Computed values

Within r2SCAN, from the optical spectrum, Ta2WSi6 (#21) is found to have an ωp,intra of 2.89 eV.
Within HSE06, CaNbO3(OH) (#4) is found to have a theoretical VBM–CBM gap of 4.57 eV.
BeS2 (#122) was studied in r2SCAN, where its cell volume per atom equals 17.2 Å3/atom.
Within r2SCAN, aluminium vanadate (AlVO4) (#88) (remark: without LO-TO splitting) is found to have a top zone-centre optical mode of 875 cm-1.
Within r2SCAN, Pb2ThSi2O8 (#166) is found to have an ε∞ of 4.50.
Within r2SCAN+rVV10, PbHB2O4F (#1) is found to have a cell volume per atom of 9.7 Å3/atom.
Within r2SCAN+rVV10, averaged at 300 K, cubic sodium selenoantimonate is found to have an average effective mass of holes of 1.22 m₀.
ordered TaNiGe0.125Si0.875 (#6) was studied in r2SCAN, where its net magnetization equals 0.00 Bohr magnetons per atom.
Li4CaAs2 (#194) (temperature: 600, bands: hse06, doping: 20) was studied in r2SCAN's bands fitted to HSE06's (with spin-orbit coupling), where its band gap Eg used in the calculation (HSE06 including spin–orbit interaction, overlap counted as negative) equals 1.31 eV.
Within HSE06, ZnSnGeO5 (#15) is found to have a theoretical VBM–CBM gap of 3.83 eV.
antimony sulfochloride (SbSCl) (#6) was studied in HSE06, where its theoretical VBM–CBM gap equals 2.67 eV.
lead metavanadate (PbV2O6) (#12) was studied in r2SCAN+rVV10, where its ΔEf equals -2.32 eV/atom. In experiments on PbV2O6 (Pnma), the formation enthalpy is -1842 kJ/mol, or -2.121 eV/atom (room-temperature solution calorimetry).
CsRbLiAlH6 (#216) was studied in r2SCAN+rVV10, where its ΔEf equals -0.34 eV/atom.
Within rev-vdW-DF2, TiGeO3 (#148) is found to have a crystal density of 3.94 g/cm3 and an E_hull (compound itself excluded from the hull) of 43 meV atom⁻¹.
Within time-dependent LDA, Os2B3 (#63) is found to have a main EELS peak energy (TDDFT) of 30.0 eV.
Within a learned potential, quasi-harmonic to first order, on a structure that the potential relaxed and DFT didn't, BeB2C2 (#19) is found to have a MLIP-predicted c-axis CTE at 300 K of 1.2 ×10⁻⁶ K⁻¹.
zinc-blende ZnSe was studied in r2SCAN+rVV10, at 300 K with vibrations, where its equilibrium volume at 300 K (r2SCAN + phonons) equals 22.61 Å3/atom. Measurements on it find a volume of 22.76 Å³/atom (diffraction).
Within r2SCAN, ReBeGa2 (#139) (remark: the magnetic order is undecided) is found to have a net magnetization of 0.00 Bohr magnetons per atom.
Within r2SCAN+rVV10, LaTeF (#194) is found to have a ΔEf of -3.09 eV/atom.
Li2Hg2In (#107) was studied in PBE, where its crystal density equals 8.62 g/cm3, its E_hull (compound itself excluded from the hull) equals 11 meV atom⁻¹, its energy of cohesion equals 1.47 eV/atom and its density of states at the Fermi energy equals 0.32 per eV per atom.
Within r2SCAN, for the best-conducting or the mean polarisation, ScHfTi2N4 (P63/mmc) (remark: above a zero of ε1 at 2.45 eV that is too damped to count) is found to have an energy of the first plasmon for the polarisation of highest conductivity or averaged over polarisations of 14.11 eV.
NaBaBi (P-62m) was studied in r2SCAN+rVV10, where its cell volume per atom equals 36.5 Å3/atom. Measurements on it find a volume of 36.16 Å³/atom (diffraction).
Cs3Pb2I2Br5 (#139) was studied in a fit to the RPA's screening (on r2SCAN's bands), where its inverse screening length equals 1.08 Å⁻¹.
zinc metasilicate ilmenite was studied in a calculation of effective masses (r2SCAN on HSE06's structure, without spin-orbit coupling), where its minimum eigenvalue of the hole effective-mass tensor equals 2.07 m₀, its hole effective mass in the heaviest direction equals 4.91 m₀, its splitting between the top two valence bands at the VBM equals 0.16 eV, its minimum interband spacing to the next-higher band over near-edge electron states equals 3.17 eV and its minimum VB1–VB2 splitting over states near the VBM equals 0.00 eV.